Benchmark for C6H8N4O4 (Cc)

Volume: calculated: r2SCAN+rVV10 8.68 Å³/atom | lab: 9.28 Å³/atom (290 K, diffraction)